DFT (r2SCAN) run on LiAgIn2S4 (No. 121) finished: volume = 24 Å³ per atom
DFT (r2SCAN) run on Sr2PtGa4Sn2 (I4/mmm) finished: volume = 23 Å³ per atom
DFT (r2SCAN) run on Ca2Au5Ge2 (No. 123) finished: volume = 20 Å³ per atom
r2SCAN+rVV10 run on Cs2Cu2Sb2Se5 (P-1) finished: volume = 30 Å³ per atom [measured: volume = 30.42 Å³/atom (diffraction)]
r2SCAN+rVV10 run on C16H32CuN14O6 (No. 2) finished: volume = 9 Å³ per atom
DFT (r2SCAN) run on Ba6AmCl2F12 (No. 174) finished: volume = 19 Å³ per atom
DFT (r2SCAN) run on RaSrP6 (Cm) finished: volume = 24 Å³ per atom
DFT (r2SCAN) run on La2Pt4CuSi3 (No. 115) finished: volume = 18 Å³ per atom
DFT (r2SCAN) run on ThMgZn (P-62m) finished: volume = 24 Å³ per atom
DFT (r2SCAN) run on La2CuIn8 (No. 123) finished: volume = 25 Å³ per atom
r2SCAN+U run on RbAgPuCl5 (No. 15) finished: volume = 33 Å³ per atom
r2SCAN+rVV10 run on PdV2Se4S2 (No. 12) finished: volume = 19 Å³ per atom
r2SCAN+rVV10 run on VMo3Se8 (No. 187) finished: volume = 21 Å³ per atom
DFT (r2SCAN) run on Y4AuSe3 (No. 65) finished: volume = 25 Å³ per atom
DFT (r2SCAN) run on Fe7Co2 (No. 164) finished: volume = 11 Å³ per atom
DFT (r2SCAN) run on Sr4AgGa3 (Pmm2) finished: volume = 31 Å³ per atom
r2SCAN+rVV10 run on La3MgBi5 (No. 193) finished: volume = 30 Å³ per atom
DFT (r2SCAN) run on MgMnPt6 (No. 123) finished: volume = 15 Å³ per atom
r2SCAN+U+rVV10 run on Pb2MnCl6 (P42/mnm) finished: volume = 29 Å³ per atom
r2SCAN+rVV10 run on Tl6SeI2Br2 (No. 12) finished: volume = 35 Å³ per atom
DFT (r2SCAN) run on V3W13 (No. 38) finished: volume = 15 Å³ per atom
DFT (r2SCAN) run on CaMg2Cu4 (I4/mmm) finished: volume = 17 Å³ per atom
DFT (r2SCAN) run on Ca2Ag3Au4 (No. 69) finished: volume = 20 Å³ per atom
DFT (r2SCAN) run on Y3Ni8Ir (R-3m) finished: volume = 14 Å³ per atom